First-principles data

Q: What does DFT-PBEsol give for Li3Ag3Sn2 (#25) (+1% biaxial strain in the (001) plane)?
A: The a is 4.743 Å, the cell length b is 6.027 Å, the lattice constant c is 4.912 Å, the crystallographic density D_x is 6.882 g/cc, the mean nearest-neighbour (NN) spacing is 2.830 Å and the shortest Li nearest-neighbour distance is 2.803 Å.

Task: estimate the DFT-PBEsol result for Ba6AgIn (#187) (at 0.5 GPa).
Answer: a 7.934 Å, crystallographic density D_x 5.395 g/cc, longest In–neighbour distance in the first coordination sphere 3.969 Å and volume strain ε_V -3.068 %

Q: What does PBE+U give for Hg2NiNb2O8 (C2/c)?
A: The a is 19.99 Å, the cell length b is 6.285 Å, the lattice constant c is 5.392 Å and the cell angle beta (conventional cell) is 90.70 degrees.

Task: estimate the DFT-PBE result for BaSr2Ti2SnO9 (#156) (+2% biaxial strain in the (11-20) plane).
Answer: a 5.756 Å, lattice constant c 7.121 Å, crystallographic density D_x 5.540 g/cc, mean nearest-neighbour (NN) spacing 2.116 Å, shortest Ba nearest-neighbour distance 2.813 Å and longest Ba–neighbour distance in the first coordination sphere 3.030 Å

Task: estimate the DFT-PBEsol result for GaAl4Sb5 (#160).
Answer: a 4.344 Å, lattice constant c 53.16 Å, crystallographic density D_x 4.509 g/cc and mean nearest-neighbour (NN) spacing 2.657 Å

Q: What does DFT-PBE give for LaAlTa2S8 (#8) (-3% biaxial strain in the (001) plane)?
A: The a is 17.77 Å, the cell length b is 4.640 Å, the lattice constant c is 6.868 Å, the crystallographic density D_x is 4.637 g/cc, the mean nearest-neighbour (NN) spacing is 2.331 Å and the shortest La nearest-neighbour distance is 2.850 Å.

Q: What does DFT (r2SCAN) give for HfWN (#157) (+2.4% biaxial strain in the (11-20) plane)?
A: The a is 5.375 Å, the lattice constant c is 5.089 Å, the crystallographic density D_x is 15.04 g/cc, the mean nearest-neighbour (NN) spacing is 2.133 Å, the shortest N nearest-neighbour distance is 2.057 Å and the longest N–neighbour distance in the first coordination sphere is 2.275 Å.

Task: estimate the rev-vdW-DF2 result for Pb2CGe (P3m1) (at 2 GPa).
Answer: a 3.572 Å, lattice constant c 25.23 Å, crystallographic density D_x 8.915 g/cc, mean nearest-neighbour (NN) spacing 2.545 Å, shortest Ge nearest-neighbour distance 2.802 Å and longest Ge–neighbour distance in the first coordination sphere 3.178 Å

Q: What does PBE+U give for Sr5V3Ni2O15 (#164)?
A: The a is 5.539 Å and the lattice constant c is 11.55 Å.

Q: What does DFT-PBEsol give for InH2F (#123) (-0.5% biaxial strain in the (001) plane)?
A: The a is 3.747 Å, the lattice constant c is 4.304 Å, the crystallographic density D_x is 3.733 g/cc, the mean nearest-neighbour (NN) spacing is 1.943 Å, the shortest In nearest-neighbour distance is 1.874 Å and the longest In–neighbour distance in the first coordination sphere is 1.874 Å.

Task: estimate the DFT-PBE result for TaTe4 (#124).
Answer: a 6.614 Å, lattice constant c 6.916 Å, crystallographic density D_x 7.590 g/cc and mean nearest-neighbour (NN) spacing 2.894 Å
Experimentally, it has a = 6.51, c = 6.81 Å (powder X-ray diffraction).

Q: What does DFT-PBEsol give for a 2D sheet of H2ZnO2?
A: The a is 3.178 Å, the distance between the outermost atomic planes is 3.982 Å, the shortest Zn nearest-neighbour distance is 2.100 Å and the longest Zn–neighbour distance in the first coordination sphere is 2.100 Å.

Q: What does DFT-PBEsol give for a 2D sheet of WMoS4 (-1% uniaxial strain along a shortest lattice vector)?
A: The a is 3.112 Å, the cell length b is 5.458 Å, the mean nearest-neighbour (NN) spacing is 2.390 Å, the distance between the outermost atomic planes is 3.135 Å, the shortest Mo nearest-neighbour distance is 2.388 Å and the longest Mo–neighbour distance in the first coordination sphere is 2.401 Å.

Q: What does DFT-PBEsol give for PbHgTe2 (#166)?
A: The a is 4.416 Å, the lattice constant c is 21.36 Å, the crystallographic density D_x is 9.155 g/cc and the mean nearest-neighbour (NN) spacing is 3.077 Å.

Task: estimate the DFT-PBE result for Mg2CdZn5Se8 (R3m) (-3% biaxial strain in the (0001) plane).
Answer: a 4.012 Å, lattice constant c 83.15 Å, crystallographic density D_x 4.811 g/cc, mean nearest-neighbour (NN) spacing 2.490 Å, shortest Cd nearest-neighbour distance 2.605 Å and longest Cd–neighbour distance in the first coordination sphere 2.650 Å

Task: estimate the DFT (r2SCAN) result for NbSiC2 (#156).
Answer: a 3.211 Å, lattice constant c 10.97 Å, crystallographic density D_x 4.916 g/cc and mean nearest-neighbour (NN) spacing 1.968 Å